We ran PBEsol, Reuss's bound at 300 K on Zr$_3$N$_2$ (Fddd) and found that its Reuss-averaged bulk modulus at 300 K (PBEsol) is 187.8 GPa.
When Hf3Si2 (P4/mbm) is calculated with PBEsol, Reuss's bound at 300 K, the Reuss-averaged bulk modulus at 300 K (PBEsol) is 146 GPa.
In the lab, TiB2 (P6/mmm) shows a bulk modulus of 260 GPa (powder, high-pressure X-ray diffraction). We ran PBEsol, Reuss's bound at 300 K on AlB2-type TiB2 (P6/mmm) and found that its Reuss-averaged bulk modulus at 300 K (PBEsol) is 254 GPa.
When Zr2SnC MAX phase (P63/mmc) is calculated with PBEsol, Reuss's bound at 300 K, the Reuss-averaged bulk modulus at 300 K (PBEsol) is 134.7 GPa.
We ran PBEsol, Reuss's bound at 300 K on Ca$_4$Rh$_6$TlP$_6$ (Im$\bar{3}$m) and found that its Reuss-averaged bulk modulus at 300 K (PBEsol) is 96.5 GPa.
We ran PBEsol, Reuss's bound at 300 K on cubic NdRh3B (Pm-3m) and found that its Reuss-averaged bulk modulus at 300 K (PBEsol) is 186 GPa.
We ran PBEsol, Reuss's bound at 300 K on CaOsSi$_3$ (I4mm) and found that its Reuss-averaged bulk modulus at 300 K (PBEsol) is 107.2 GPa.
We ran PBEsol, Reuss's bound at 300 K on Zr$_3$Sn (Cmcm) and found that its Reuss-averaged bulk modulus at 300 K (PBEsol) is 105.5 GPa.
When Ca$_4$Sb$_3$ (I$\bar{4}$3d) is calculated with PBEsol, Reuss's bound at 300 K, the Reuss-averaged bulk modulus at 300 K (PBEsol) is 39.1 GPa.
We ran PBEsol, Reuss's bound at 300 K on RhTe$_2$ (Pnnm) and found that its Reuss-averaged bulk modulus at 300 K (PBEsol) is 105 GPa.
When NdRe$_6$Si$_2$ (I4/mmm) is calculated with PBEsol, Reuss's bound at 300 K, the Reuss-averaged bulk modulus at 300 K (PBEsol) is 224 GPa.
We ran PBEsol, Reuss's bound at 300 K on Ni$_4$AlB$_4$ (Immm) and found that its Reuss-averaged bulk modulus at 300 K (PBEsol) is 218.5 GPa.
We ran PBEsol, Reuss's bound at 300 K on Heusler InPd2Dy and found that its Reuss-averaged bulk modulus at 300 K (PBEsol) is 113.4 GPa.
We ran PBEsol, Reuss's bound at 300 K on LaRe$_2$Si$_2$ (Imma) and found that its Reuss-averaged bulk modulus at 300 K (PBEsol) is 146 GPa.
When orthorhombic PrRu2B2 (Fddd) is calculated with PBEsol, Reuss's bound at 300 K, the Reuss-averaged bulk modulus at 300 K (PBEsol) is 181 GPa.
When hexagonal antiperovskite Ba$_3$BiN is calculated with PBEsol, Reuss's bound at 300 K, the Reuss-averaged bulk modulus at 300 K (PBEsol) is 26.3 GPa.
Experiment gives Ru3Sn7 (Im-3m) a bulk modulus of 118.1 GPa (powder, synchrotron X-ray diffraction in a diamond anvil cell below 8 GPa). When Ru$_3$Sn$_7$ (Im$\bar{3}$m) is calculated with PBEsol, Reuss's bound at 300 K, the Reuss-averaged bulk modulus at 300 K (PBEsol) is 118.2 GPa.
When NaMgGa$_4$ (P$\bar{6}$m2) is calculated with PBEsol, Reuss's bound at 300 K, the Reuss-averaged bulk modulus at 300 K (PBEsol) is 40 GPa.
When CaZn (Pm$\bar{3}$m) is calculated with PBEsol, Reuss's bound at 300 K, the Reuss-averaged bulk modulus at 300 K (PBEsol) is 34 GPa.
We ran PBEsol, Reuss's bound at 300 K on Y$_2$Au$_2$Pb (P4$_2$/mnm) and found that its Reuss-averaged bulk modulus at 300 K (PBEsol) is 79.8 GPa.
When antiperovskite Tb$_3$InN is calculated with PBEsol, Reuss's bound at 300 K, the Reuss-averaged bulk modulus at 300 K (PBEsol) is 91.8 GPa.
When Ti$_3$Mo$_2$Si$_3$B (P6$_3$/mcm) is calculated with PBEsol, Reuss's bound at 300 K, the Reuss-averaged bulk modulus at 300 K (PBEsol) is 196.8 GPa.
We ran PBEsol, Reuss's bound at 300 K on Ho2ThMgAs4 (P4/mmm) and found that its Reuss-averaged bulk modulus at 300 K (PBEsol) is 80 GPa.
When alpha-LiAlO$_2$ is calculated with PBEsol, Reuss's bound at 300 K, the Reuss-averaged bulk modulus at 300 K (PBEsol) is 132 GPa.
We ran PBEsol, Reuss's bound at 300 K on MgHfH$_4$ (R$\bar{3}$m) and found that its Reuss-averaged bulk modulus at 300 K (PBEsol) is 89 GPa.
We ran PBEsol, Reuss's bound at 300 K on tetragonal TbNi2As2 (P4/nmm) and found that its Reuss-averaged bulk modulus at 300 K (PBEsol) is 132.9 GPa.
When Y$_2$S$_3$ (C2/m) is calculated with PBEsol, Reuss's bound at 300 K, the Reuss-averaged bulk modulus at 300 K (PBEsol) is 49 GPa.
We ran PBEsol, Reuss's bound at 300 K on Ga$_3$Si$_5$P$_2$ (I$\bar{4}$m2) and found that its Reuss-averaged bulk modulus at 300 K (PBEsol) is 81.4 GPa.
We ran PBEsol, Reuss's bound at 300 K on K$_2$P$_3$ (Fmmm) and found that its Reuss-averaged bulk modulus at 300 K (PBEsol) is 15.5 GPa.
We ran PBEsol, Reuss's bound at 300 K on TiMoP (P-62m) and found that its Reuss-averaged bulk modulus at 300 K (PBEsol) is 217 GPa.
We ran PBEsol, Reuss's bound at 300 K on NaZr$_3$TiN$_5$ (C2/m) and found that its Reuss-averaged bulk modulus at 300 K (PBEsol) is 222.2 GPa.
We ran PBEsol, Reuss's bound at 300 K on YScAu (Pnma) and found that its Reuss-averaged bulk modulus at 300 K (PBEsol) is 78.7 GPa.